How well do first-principles methods describe C6H12P6O2N8Cl6 (P-1)?

Volume: expt.: 13.02 Å³/atom (120 K, diffraction) | calculated: r²SCAN+rVV10 12.78 Å³/atom